PBEsol predicts that the (001) surface of InScO3 (C2/m) (13.1 Å film) has an electron affinity χ of 3.69 eV.

vdW-DF-cx predicts that the (112̄0) surface plane of IGZO (R3m) (6.6 Å thick) has an electron affinity χ of 4.81 eV.

As measured, CdTe (zinc blende, F-43m) has an electron affinity of 4.3 eV. PBE gives the (101̄0) surface plane of cinnabar cadmium telluride (P3₁21) (9.1 Å thick) an electron affinity χ of 4.34 eV.

When SiO2 (amorphous) is measured, the electron affinity is 0.9 eV (298 K). PBEsol gives the (001) surface plane of low cristobalite (silica) (10.6 Å thick) an electron affinity χ of 4.35 eV.

PBE predicts that the (100) surface plane of Cd1 S5 Zn4 (I4̄m2) (7.8 Å thick) has an electron affinity χ of 3.91 eV.

LDA gives the (101̄0) surface plane of lithium hexafluorozirconate (P3̄1m) (12.9 Å thick) an electron affinity χ of 2.24 eV.

PBE+D3(BJ) predicts that the (100) surface of Zn3O2S (Imm2) (5.2 Å film) has an electron affinity χ of 4.03 eV.

Experiment gives Si3N4 (amorphous) an electron affinity of 2.1 eV. RPBE gives the (0001) surface plane of beta-silicon nitride (7.3 Å thick) an electron affinity χ of 3.74 eV.

r²SCAN predicts that the (110) surface plane of antifluorite lithium sulfide (4.0 Å thick) has an electron affinity χ of 1.47 eV.

PBE+D3(BJ) gives a 2D sheet of Bi1 In1 Se2 Te1 (R3m) (number of layers: 2) (remark: doubtful) an electron affinity χ of 4.84 eV.

rev-vdW-DF2 predicts that a 2D sheet of Mo1 Se2 Te2 W1 (Pm) (number of layers: 2) (remark: doubtful) has an electron affinity χ of 3.99 eV.

PBE+D2 gives a sheet of As2O3 (Fdd2) (3 layers) an electron affinity χ of 2.51 eV.

PBEsol predicts that the (100) surface plane of Ge1 Sn1 (Pmma) (d_slab = 6.5 Å, hydrogen termination) has an electron affinity χ of 3.68 eV.

Measurements on WS2 (R3m) find an electron affinity of 3.62 eV (film, 1 layer, inverse photoemission with UPS). LDA gives a sheet of WS2 (P63/mmc) (2 layers) an electron affinity χ of 4.21 eV.

WC predicts that the (11-20) surface of CsRbH2 (R-3m) (6.6 Å film) has an electron affinity χ of 1.08 eV.

PBE+D3(BJ) gives a 2D sheet of Mo1 S1 Se1 (Cm) (number of layers: 2) (remark: doubtful) an electron affinity χ of 4.12 eV.